DFT results

When the lead manganese oxide PbMn2O4 (P-1, No. 2) is calculated with r²SCAN+U+rVV10, the heat of formation is -1.79 eV/atom.

We ran r2SCAN on the Hf-Zr-Pt compound HfZrPt2 (Amm2, No. 38) and found that its mass density is 14.50 g/cc, its E_hull (compound itself excluded from the hull) is 1 meV atom⁻¹, its cohesive energy per atom is 7.07 eV/atom and its electronic density of states at the Fermi level N(EF) is 0.38 per eV per atom.

When the rubidium tin arsenide Rb2SnAs2 (Ibam, No. 72) is calculated with HSE06, the calculated smallest valence-to-conduction band separation at the same k-point is 1.77 eV.

When the manganese iron arsenide MnFe3As2 (P4mm, No. 99) is calculated with r2SCAN, the mass density is 7.23 g/cc, the E_hull (compound itself excluded from the hull) is 30 meV atom⁻¹, the cohesive energy per atom is 3.98 eV/atom and the electronic density of states at the Fermi level N(EF) is 0.48 per eV per atom.

When Cs3EuAlTe4 (C2) is calculated with PBE, the heat of formation is -1.03 eV/atom.

When the rubidium silver iron chloride Rb2AgFeCl6 (R3m, No. 160) is calculated with r²SCAN+U+rVV10, the heat of formation is -1.46 eV/atom.

We ran PBEsol+DMFT at 600 K with a fixed double counting on CoNi5Cu (Cm) (double counting: fixed, kelvin: 600) and found that its minimum of the magnetic-ion character at the VBM and at the CBM (DMFT, 0 if gapless or if the gap is set by a wide band) is 0.0 %.

When CaZrO3 (R-3) is calculated with r2SCAN, the heat of formation is -3.58 eV/atom. Experimentally, CaZrO3 (Pnma) has a formation enthalpy of -1767 kJ/mol (298 K, Kubaschewski's thermochemical tables).

We ran r2SCAN on the barium palladium titanium sulfide BaPdTiS3 (Cmcm, No. 63) and found that its heat of formation is -1.49 eV/atom.

When the calcium aluminum germanide CaAl2Ge2 (P-3m1, No. 164) is calculated with the RPA on formation and cohesion (on PBEsol's orbitals), the ACFDT-RPA formation energy is -0.45 eV/atom and the cohesive energy E_coh from ACFDT-RPA is 3.50 eV/atom.

We ran r2SCAN on the rubidium barium chromium selenide Rb2BaCrSe4 (Fmm2, No. 42) and found that its cell volume per atom is 33.5 Å³/atom.

We ran HSE06 on RbYZnO3 (R3m) and found that its calculated smallest valence-to-conduction band separation at the same k-point is 3.95 eV, its mass density is 5.20 g/cc and its E_hull (compound itself excluded from the hull) is 39 meV atom⁻¹.